DFT results

| formula | symmetry | case | method | remark | volume per atom [Å^3/atom] | measured |
|---|---|---|---|---|---|---|
| Lu3BiO6 | R-3 | - | PBEsol | - | 14.7 | - |
| CoRuP2 | P21/m | under uniaxial strain of -0.5% in the [010] direction | PBEsol | - | 12.3 | - |
| IrSnSe4 | P2/m | - | r2SCAN+D3(BJ) | - | 22.2 | - |
| In2Ga2BAs5 | R3m | - | r²SCAN | - | 23.3 | - |
| InGa3Al2As2Sb4 | P1 | 36% unlike-species pairs, P1 ordering | r²SCAN | - | 27.7 | - |
| Ba2Li6In | P-3m1 | - | HSE06 | - | 29.3 | - |
| Pb2CGe | R3m | under uniaxial strain of +0.75% in the [0001] direction | r²SCAN | - | 25.3 | - |
| Ta3Pd2 | I4/mmm | -1.5% biaxial strain in the (100) plane | PBEsol | - | 16.2 | - |
| Y3HfO | Pm-3m | - | LAK | - | 23.6 | - |
| BaCa3Sn2Sb4 | C2 | pressurized to 2 GPa | PBEsol | - | 28.9 | - |
| Al2PAs | P-4m2 | - | GFN1-xTB (tight binding) | - | 21.4 | - |
| CaTeSe2 | P4mm | - | BEEF-vdW | - | 28.7 | - |
| ScZn3AlO6 | R3m | - | r²SCAN | - | 11.2 | - |
| CsLaGe2O6 | P4/mmm | - | PET-OMAD-S (machine-learned potential) | - | 12.0 | - |
| Ti3MoAl2 | P-3m1 | under uniaxial strain of +1.5% in the [0001] direction | PET-OMAD-S (machine-learned potential) | - | 15.7 | - |
| Ca4BiTe2Br | I4/mmm | - | HSE06 | - | 32.5 | - |
| Sr4N4ClF | C2 | - | SevenNet-l3i5 (machine-learned potential) | - | 20.1 | - |
| BaSP2O8 | C2/m | - | r²SCAN | - | 13.2 | - |
| TaCo2Al | Fm-3m | -2% biaxial strain in the (110) plane | OFR2 | - | 12.4 | - |
| Ga2In2As3Sb | P3m1 | - | HSE06 | - | 27.2 | - |
| Pb2BiTaO6 | P4/mmm | pressurized to 6 GPa | MACE-MPA-0 (machine-learned potential) | - | 14.9 | - |
| Ag8Co | I4/mmm | - | PBEsol | not the ground state | 16.1 | - |
| Nb2Ni7 | C2/m | - | r²SCAN | - | 11.9 | - |
| WAlO4 | Cmmm | - | PET-MAD-S 1.6 (machine-learned potential) | - | 9.9 | WAlO4 (C2/m): volume = 9.78 Å³/atom (diffraction) |